HSE06 predicts that CuGa3Sb2Se2 (P-4m2) has an elastic constant C13 of 43.06 GPa, an elastic constant C33 of 80.67 GPa, an elastic constant C44 of 39.90 GPa, a Poisson's ratio (Hill average) of 0.268, a longitudinal speed of sound in a polycrystal of 4.266 km/s and a transverse speed of sound in a polycrystal of 2.403 km/s.
PBEsol gives BiSbSiO₅ (Cm, No. 8) a formation energy of -1.88 eV per atom.
PBEsol gives scandium indium aluminum nitride (ScInAl₂N₄) (C2/m, No. 12) a bulk modulus of 223 GPa.
HSE06 gives lanthanum tantalum oxide (LaTaO₄) (P4/nbm, No. 125) a calculated smallest direct gap of 6.038 eV.
rVV10 predicts that Sn₂GeSSe₅ (P3m1, No. 156) (shear strain of +1.8% between the [112̄0] and [11̄00] directions) has a lowest optical phonon at the zone centre (negative if imaginary) of 18.45 cm⁻¹.
HSE06 gives tin silicide (Sn₇Si) (R3m, No. 160) a density of states within about 0.2 eV of the Fermi level of 0.031 states/eV per atom.
LAK gives Cd₄SSe₂Te (I4̄2m, No. 121) (remark: doubtful: it includes the strain energy of another functional's geometry) a formation energy of -0.78 eV per atom.
PBEsol gives Ru2InSn (P4/mmm) a density of states within about 0.2 eV of the Fermi level of 0.508 states/eV per atom, a shear modulus (Hill average) of 90.54 GPa, a Young's modulus (Hill average) of 234.6 GPa, an elastic constant C11 of 316.1 GPa, an elastic constant C12 of 123.4 GPa and an elastic constant C13 of 134.5 GPa.
PBEsol+D3(BJ) gives magnesium cadmium mercury sulfide (MgCdHg₂S₄) (Pm, No. 6) (remark: without LO-TO splitting) a highest zone-center phonon frequency of 368 cm⁻¹.
optPBE-vdW gives PdAl₂ intermetallic (Fm3̄m, No. 225) (+3.6% (001) biaxial strain, out-of-plane dimension fixed) (remark: without LO-TO splitting) a highest zone-center phonon frequency of 248 cm⁻¹.
r2SCAN gives AgCNS (Pnnm) (+1.5% biaxial strain in the (001) plane, other dimensions held) (remark: without LO-TO splitting) a highest zone-center phonon frequency of 2178 cm⁻¹. In the lab, unstrained AgCNS (C2/c) shows a highest zone-centre phonon of 2150 cm⁻¹ (powder, Raman).
r2SCAN predicts that Ti2WPt (Fm-3m) has a mean Fermi velocity of 3.567 10⁵ m/s, a Drude plasma energy (mean over directions) of 2.737 eV and a resistivity times mean free path, ρλ (mean over directions) of 30.10 10⁻¹⁶ Ω m².
optB88-vdW gives GeBi₂Te₄ (R3m, No. 160) a hole mass (harmonic mean over directions) of 0.361 m_e.
r2SCAN gives TaMo₅ intermetallic (P2/m, No. 10) (+2% axial strain along [100] at fixed cross-section) a density of states within about 0.2 eV of the Fermi level of 0.483 states/eV per atom, an energy relative to the unstrained cell of 7.733 meV/atom and a uniaxial stress, positive in tension of 7.640 GPa.
PBEsol predicts that strontium oxide (SrO₂) (Cmcm, No. 63) has a density of 3.865 g/cm³, a mean distance to the nearest neighbour of 1.825 Å, a lattice constant a of 5.143 Å, a lattice constant b of 8.203 Å, a lattice constant c of 4.873 Å and a mean distance from the Sr site to its 8 nearest neighbours of 2.532 Å. As measured, SrO2 (I4/mmm) has a density of 4.78 g/cm³.
HSEsol+SOC gives TaVPd₂Al₂ intermetallic (P4̄m2, No. 115) a calculated smallest direct gap of 0.326 eV and a hole mass (harmonic mean over directions) of 0.138 m_e.